As measured, CdSe (P63mc) has a volume of 28.05 Å³/atom (diffraction). Within DFT (PBE), zinc-blende CdSe (F-43m) is found to have an average volume per atom of 29.6 Å^3/atom.
Within DFT (PBEsol), MgCdMn2O4 (Pm) is found to have a mass per unit volume of 4.785 g/cm³, a nearest-neighbor distance averaged over all atoms of 2.020 Å, a lattice parameter along the a axis of 5.474 Å, a unit-cell parameter b of 3.381 Å, a c of 5.824 Å and a conventional-cell β of 90.26 degrees.
In experiments on Pt3Sn (Pm-3m) at ambient pressure, the volume is 16.00 Å³/atom (diffraction). Within DFT-LDA, L12 Pt3Sn (Pm-3m) (under 2 GPa pressure) is found to have an average volume per atom of 15.6 Å^3/atom.
Within DFT-LDA, InAl3O6 (Pm) (remark: doubtful: it includes the strain energy of another functional's geometry) is found to have a ΔHf of -2.73 eV per atom.